Calculated properties

According to r2SCAN+D3(BJ), a sheet of WAsBr (P63mc) (3 layers) (remark: doubtful) has an E_vac − E_F of 6.0 eV. At the r2SCAN+rVV10 level, the (001) surface plane of tetragonal Ti2NbN3 (I4/mmm) (slab thickness = 12.8 Å) shows an E_vac − E_F of 3.2 eV. According to PBE, a (100) film of VReSi4 (about 8 Å thick ({001} on the underlying tetragonal axes), with Ga for the outermost Si) has an E_vac − E_F of 3.6 eV. At the PBE+D3 level, a sheet of Sb2STe2 (R3m) (3 layers) (remark: doubtful) shows an E_vac − E_F of 3.9 eV. As measured, Sb2STe2 (R-3m) has a work function of 5 eV (single crystal, (0001) face, two-photon photoemission). According to vdW-DF2, the (100) surface plane of tetragonal LaIrSi3 (I4mm) (slab thickness = 6.4 Å) has an E_vac − E_F of 3.9 eV. At the PBEsol level, the (11-20) surface plane of lithium niobite (LiNbO2) (slab thickness = 4.4 Å) shows an E_vac − E_F of 3.0 eV. At the vdW-DF-cx level, the (010) surface plane of orthorhombic TaNbAsP (Imm2) (slab thickness = 6.8 Å) shows an E_vac − E_F of 4.8 eV. According to r2SCAN, a sheet of YCl has an E_vac − E_F of 4.6 eV. At the PBE level, the (11-20) surface of CdSnSb2 (R3m) (7.1 Å film) shows an E_vac − E_F of 4.7 eV. According to PBEsol, the (010) surface of BaSr (Cmmm) (16.8 Å film) has an E_vac − E_F of 2.6 eV. According to PBE+D3(BJ), a two-dimensional structure of tetragonal palladium diarsenide (PdAs2) (I4/mmm) (2-layer stack) has an E_vac − E_F of 4.5 eV. At the PBE level, the (110) surface plane of monoclinic WMoN (P2/m) (slab thickness = 7.4 Å) shows an E_vac − E_F of 4.0 eV. At the PBEsol level, the (100) surface plane of collapsed tetragonal Ca122 (I4/mmm) (slab thickness = 3.9 Å) (remark: doubtful) shows an E_vac − E_F of 4.3 eV. As measured, CaFe2As2 (122-type iron arsenide, I4/mmm) has a work function of 2.7 eV ((001) face, photoemission spectroscopy). At the PBE level, a (001) film of Nb (about 12 Å thick) shows an E_vac − E_F of 3.6 eV. At the LDA level, the (010) surface plane of orthorhombic TiCoSi4 (Amm2) (slab thickness = 3.5 Å) shows an E_vac − E_F of 4.8 eV. At the PBE level, the (110) surface of ZrTi2N3 (I4/mmm) (4.4 Å film) shows an E_vac − E_F of 2.4 eV. At the PBE level, the (10-10) surface plane of hexagonal Mg5In (P-62m) (slab thickness = 14.4 Å) shows an E_vac − E_F of 3.4 eV. According to PBEsol, the (010) surface of PdNiSi2 (Pmc21) (17.5 Å film) has an E_vac − E_F of 4.4 eV. According to PBEsol, the (0001) surface of hcp Ge (P63/mmc) (10.0 Å film) has an E_vac − E_F of 4.4 eV. In the lab, Ge (Fd-3m) shows a work function of 4.4 eV (300 K). At the LDA level, a (100) film of Y2AlSnGe2 (about 10 Å thick (on the ordered crystal's own axes), with La for the outermost Y) shows an E_vac − E_F of 2.8 eV. According to r2SCAN+SOC, the (010) surface plane of orthorhombic TiPtSi (Pnma) (slab thickness = 3.8 Å) has an E_vac − E_F of 4.5 eV. According to r2SCAN, the (010) surface plane of monoclinic Ti3CrN4 (C2/m) (slab thickness = 5.9 Å) (remark: doubtful) has an E_vac − E_F of 3.6 eV. At the vdW-DF level, the (100) surface plane of orthorhombic lanthanum ditelluride (LaTe2) (Pma2) (slab thickness = 6.8 Å) shows an E_vac − E_F of 3.9 eV. According to PBE, the (010) surface plane of orthorhombic HfTiSi4 (Amm2) (slab thickness = 5.4 Å) has an E_vac − E_F of 4.5 eV. At the PW91 level, the (010) surface plane of orthorhombic RhIrO4 (Cmmm) (slab thickness = 12.9 Å) shows an E_vac − E_F of 6.3 eV. At the r2SCAN level, arsenic incorporated on the sulfur sublattice (AsS) in a sheet of tungsten disulphide (WS2) (12.5% As doping) shows an E_vac − E_F of 6.0 eV. According to PBE, the (100) surface plane of orthorhombic AgCu2Sn (Ama2) (slab thickness = 8.9 Å) has an E_vac − E_F of 4.5 eV. At the LDA level, the (11-20) surface of Ti3NbN4 (R-3m) (7.4 Å film) shows an E_vac − E_F of 3.6 eV. At the LDA level, the (001) surface plane of C54 titanium disilicide (Fddd) (slab thickness = 8.6 Å) shows an E_vac − E_F of 3.9 eV. Experiment gives TiSi2 (Fddd) a work function of 3.95 eV. According to PBEsol, a two-dimensional structure of monoclinic TaSnTe4 (P2/m) (1-layer) has an E_vac − E_F of 5.0 eV. According to r2SCAN, the (110) surface of AgPb (Pm-3m) (15.5 Å film) has an E_vac − E_F of 4.1 eV. According to PBEsol, a neutral vacant phosphorus site (VP) (site 1 of 3) in a sheet of silicon phosphide (SiP) (periodic cell with 36 atoms) (remark: doubtful: the k-mesh, or the interpolation on it, may be too coarse) has an E_vac − E_F of 5.1 eV.